Computed values

## Cd₂WNbN₄ (P6̄m2)
PET-OMat-S (machine-learned potential) results
volume: 11.9 Å³/atom

## Ga₃N₂As (R3)
SevenNet-l3i5 (machine-learned potential) results
volume: 15.2 Å³/atom

## TiWAl6 (C2/m)
PET-OMat-S (machine-learned potential) results
volume: 15.4 Å³/atom

## MnPd₅As (P4/mmm), ε_biax = -3% in the (001) plane
PBEsol results
remark: not the ground state
volume: 14.8 Å³/atom

## PAt3 (R-3), +1.5% biaxial strain in the (0001) plane
HSE06+D3(BJ) results
volume: 37.5 Å³/atom

## Ta2Co2AlSb (I-42d)
vdW-DF2 results
volume: 17.8 Å³/atom

## V3FeN (Cmcm)
HSE06 results
volume: 10.7 Å³/atom

## InAl5P2As4 (P3m1), at 1 GPa
MS1 results
volume: 22.9 Å³/atom

## La₃LuSc₂O₉ (P3m1)
PBEsol results
volume: 13.7 Å³/atom

## UHg₂ (P6/mmm)
PBEsol results
volume: 21.9 Å³/atom
experimental value: volume 23.00 Å³/atom (diffraction)

## Ag₂CdSiSe₃Te (Cm), at a pressure of 1 GPa
r²SCAN results
volume: 26.5 Å³/atom

## NaYbF3 (Pm-3m)
r²SCAN results
volume: 15.8 Å³/atom

## GdNb₂Al₄ (I4/mmm)
PET-OMat-S (machine-learned potential) results
volume: 18.8 Å³/atom

## Au₃Ag₄ (I4/mmm)
PET-OMat-S (machine-learned potential) results
volume: 18.0 Å³/atom

## Zr₂MoGe₂ (P4/mbm)
PBEsol results
volume: 17.4 Å³/atom

## ZrTiTa₂N₄ (Pmm2), ε_biax = -2% in the (001) plane
PET-OMAD-S (machine-learned potential) results
volume: 10.2 Å³/atom